Simulation summary

1. zinc-blende tantalum monocarbide, (110) face, 8.4 Å thin film: DFT-LDA avg. NN distance r_NN 2.022 Å, slab thickness d between the centres of the outermost atoms 6.853 Å, shortest interatomic contact 1.997 Å
2. ordered Ge0.5Si0.5CrTe3 [R3], nanosheet, 4L: PBE+D3(BJ) net magnetic moment μ 0.60 Bohr magnetons per atom
3. ordered Ge0.125Si0.875 [Cmm2], (010) face, 4.7 Å film with H-terminated surfaces: HSE06@PBE calculated minimum direct band gap 2.541 eV
4. AgBiPCl [R3m], nanosheet, 1L: r2SCAN+D3(BJ) (remark: doubtful) ionization potential 4.05 eV
5. Nb4WCN4 [P3m1]: optB88-vdW density of electronic states g(E) within roughly 0.4 eV on either side of the Fermi level 0.222 states/eV per atom
6. PdAu2 [I4/mmm], (001) surface, 18.1 Å film: DFT (r2SCAN) calculated electronic band gap 0.00 eV
7. Ge3SSeTe [P3m1], (11-20) surface, 9.9 Å film: hybrid DFT (HSE06) ionization potential 4.89 eV
8. PtSeTe [P-3m1]: DFT (PBEsol) V/N 21.8 Å³ per atom
9. Zr2Ga intermetallic [I4/mcm], neutral gallium on the zirconium site (GaZr), supercell of 24 atoms: DFT (PBE) average displacement of first-nearest-neighbor atoms away from the defect site 0.016 Å, largest host-atom relaxation distance 0.077 Å
10. InGaBP3 [P3m1], (11-20) surface, 3.7 Å film: PBE+D3 calculated electronic band gap 1.65 eV
11. ZnSnCTe [R3m]: DFT (PBEsol) lattice parameter a 3.817 Å, c-axis lattice parameter 20.16 Å, D_calc 6.339 g cm⁻³, avg. NN distance r_NN 2.210 Å, shortest interatomic contact 2.002 Å
12. PbZr3O4F6 [Fm-3m], neutral vacant fluorine site (VF), 28-atom supercell, referenced to the pure elements: DFT (PBE) (remark: doubtful: it includes the strain energy of another functional's geometry) E_form 5.94 eV
13. MgTe (magnesium telluride) [P6422], (10-10) face, 6.5 Å thin film: HSE06@PBE calculated minimum direct band gap 2.958 eV [measured: bulk MgTe (F-43m): band gap = 3.5 eV (quoted in the Experimental column of Table 1)]
14. Hg2ZnTe3 [Imm2], (010) surface, 6.9 Å film: DFT (PBE) γ_surf 0.14 J/m^2
15. ZrP2 (zirconium diphosphide) [Pnma]: TPSS density of electronic states g(E) within roughly 0.4 eV on either side of the Fermi level 0.166 states/eV per atom
16. CaH4CdO4 [P2/m]: revPBE+D3(BJ) m_e* 0.42 m₀
17. ordered Si0.5Ge0.5 [P1], substitutional boron impurity at the silicon site (BSi) (site 3 of 6), 1 of 12 replaced: rSCAN (remark: doubtful: it includes the strain energy of another functional's geometry) ΔE_sub 1.01 eV
18. Si3C [Imm2], B substituting for Si (site 3 of 3), 1 in 24: revPBE (remark: doubtful: it includes the strain energy of another functional's geometry) ΔE_sub 0.74 eV
19. h-TiAl2, (010) face, 6.0 Å thin film: DFT (PBEsol) workfunction 4.32 eV
20. zinc-blende cuprous chloride, (110) face, 16.9 Å thin film: DFT (PBEsol) γ_surf -0.15 J/m^2
21. Sr3AsBr3 [Pm-3m]: HSEsol calculated largest gap near E_F 2.221 eV, calculated E_LUMO − E_HOMO 2.221 eV
22. calcite-type gallium orthoborate, substitutional tin impurity at the gallium site (SnGa), 1 of 8 replaced: MACE-MPA-0 (machine-learned potential) ΔE_sub 0.99 eV
23. t-hafnium dioxide, (101) face, 11.9 Å thin film: DFT (PBEsol) ionization potential 6.83 eV
24. InScCdO4 (indium scandium cadmium oxide) [R3m], substitutional nitrogen impurity at the oxygen site (NO) (next to 3 Sc), 1 of 16 replaced: HSEsol calculated largest gap near E_F 2.273 eV, calculated E_LUMO − E_HOMO 2.273 eV, net spin magnetisation per cell 1 Bohr magnetons, largest local spin magnetic moment μ_spin 0.630 Bohr magnetons